{"compound": "wolframite NbInO4", "system": "sheared by +4.5% between the [100] and [010] axes", "method": "HSE", "remark": "without LO-TO splitting", "highest optical phonon frequency at Γ [cm-1]": 829, "measured": "unstrained NbInO4 (P2/c): highest zone-centre phonon = 817 cm⁻¹ (powder, Raman spectroscopy)"}
{"compound": "InRbO2", "space_group": "R-3m, #166", "method": "MACE-MPA-0 (machine-learned potential)", "elastic tensor component C44 [GPa]": 30.32, "ν_VRH": 0.277, "longitudinal sound velocity v_l (polycrystalline) [km s⁻¹]": 4.648, "S-wave velocity of the polycrystalline material [km s⁻¹]": 2.579, "θ_D from elastic constants [K]": 337.8}
{"compound": "Y2SrP", "space_group": "R-3m, #166", "method": "MACE-MPA-0 (machine-learned potential)", "lowest optical phonon frequency at Γ (imaginary shown as negative) [cm-1]": 16.34}
{"compound": "PdAlO2", "space_group": "R-3m", "method": "r²SCAN", "remark": "without LO-TO splitting", "highest optical phonon frequency at Γ [cm-1]": 770}
{"compound": "Sn3Si2", "space_group": "I41/amd", "method": "r²SCAN", "E_form [eV/atom]": 0.16}
{"compound": "Ag4TiTe4", "space_group": "I-42m", "method": "PET-OMAD-S+D3(BJ) (machine-learned potential)", "remark": "doubtful", "isotropic average of the lattice thermal conductivity tensor at room temperature [W/m-K]": 0.604, "κ_L (⊥ c, 300 K) [W/m-K]": 0.663, "κ_L,c(300 K) [W/m-K]": 0.485, "directionally averaged lattice thermal conductivity at room temperature without isotope scattering [W/m-K]": 0.606}
{"compound": "Sb2O3", "space_group": "P21/c, #14", "system": "under biaxial strain of -3.6% in the (010) plane", "method": "DFT-LDA", "computed VBM–CBM gap [eV]": 2.01, "measured": "unstrained Sb2O3 (Fd-3m): optical gap = 4.0 eV (roughly, for indirect transitions, at an unstated temperature, by optical measurements)"}
{"compound": "Mo3V5", "space_group": "Pmm2, #25", "method": "PET-OMat-S (machine-learned potential)", "cell volume per atom [Å³ per atom]": 14.3}
{"compound": "Nb2RuMo4", "space_group": "R3m", "method": "GGA-PBEsol", "elastic tensor component C33 [GPa]": 378.0, "elastic tensor component C44 [GPa]": 121.0, "ν_VRH": 0.316, "longitudinal sound velocity v_l (polycrystalline) [km s⁻¹]": 6.279, "S-wave velocity of the polycrystalline material [km s⁻¹]": 3.255, "θ_D from elastic constants [K]": 434.0}
{"compound": "ScYNaKS4", "space_group": "P2/m, #10", "method": "GGA-PBEsol", "cell volume per atom [Å³ per atom]": 22.6}
{"compound": "MgAl2S4", "space_group": "P-42m", "method": "r²SCAN", "cell volume per atom [Å³ per atom]": 21.8, "measured": "MgAl2S4 (Pnma): volume = 19.10 Å³/atom (diffraction)"}
{"compound": "SnCaKRbO4", "space_group": "P2/m, #10", "system": "under biaxial strain of +1.5% in the (001) plane", "method": "GGA-PBEsol", "remark": "without LO-TO splitting", "highest optical phonon frequency at Γ [cm-1]": 502}
{"compound": "Ga2MoHf3", "space_group": "P2/m, #10", "method": "BEEF-vdW", "electronic density of states near the Fermi level (within about 0.4 eV) [states/eV per atom]": 0.416}
{"compound": "GaAlB2N4", "space_group": "Amm2", "system": "-0.8% biaxial strain in the (001) plane", "method": "PET-OMAD-S (machine-learned potential)", "isotropic average of the lattice thermal conductivity tensor at room temperature [W/m-K]": 80.10, "directionally averaged lattice thermal conductivity at room temperature without isotope scattering [W/m-K]": 85.74}
{"compound": "GaCuTiSc", "space_group": "P4mm, #99", "method": "r²SCAN", "in-plane ρλ product [10⁻¹⁶ Ω m²]": 13.05, "ρ × λ parallel to the c axis [10⁻¹⁶ Ω m²]": 26.70}
{"compound": "Y2CaTe3", "space_group": "P-3m1, #164", "method": "HSE", "E_form [eV/atom]": -1.63}
{"compound": "A15 IrTi3", "space_group": "Pm-3n, #223", "system": "under biaxial strain of +3.6% in the (001) plane", "method": "HSE12s", "remark": "without LO-TO splitting", "highest optical phonon frequency at Γ [cm-1]": 373}
{"compound": "RhIrCaO6", "space_group": "P312, #149", "method": "MACE-MPA-0 (machine-learned potential)", "E_form [eV/atom]": -1.41}
{"compound": "AgLi3Sr4As4", "space_group": "Imm2, #44", "method": "r²SCAN", "B_0 [GPa]": 46}
{"compound": "CaAuMnSi2", "space_group": "I-4m2", "method": "GGA-PBEsol", "lowest optical phonon frequency at Γ (imaginary shown as negative) [cm-1]": 107.0}
{"compound": "Ni2LaAlAs2", "space_group": "P-3m1, #164", "method": "r²SCAN", "E_form [eV/atom]": -0.82}
{"compound": "Ga4NPSbAs", "space_group": "I-4", "method": "M06-SX", "computed VBM–CBM gap [eV]": 1.66}
{"compound": "AuAs", "space_group": "P-3m1, #164", "system": "in the unit cell of PtAs", "method": "GGA-PBEsol", "electronic density of states near the Fermi level (within about 0.2 eV) [states/eV per atom]": 0.366, "average Fermi velocity [10⁵ m/s]": 8.592, "Drude plasma energy ħω_p averaged over directions [eV]": 6.922, "ω_p (basal plane) [eV]": 7.296, "ħω_p,c [eV]": 6.108, "(ρλ)_avg over directions [10⁻¹⁶ Ω m²]": 10.95}
{"compound": "MgY2Zn", "space_group": "Fm-3m", "method": "GGA-PBEsol", "electronic density of states near the Fermi level (within about 0.2 eV) [states/eV per atom]": 1.107, "average Fermi velocity [10⁵ m/s]": 2.521, "G_Hill [GPa]": 26.11, "VRH-averaged elastic modulus E [GPa]": 67.17, "elastic tensor component C11 [GPa]": 69.39, "elastic tensor component C12 [GPa]": 43.84}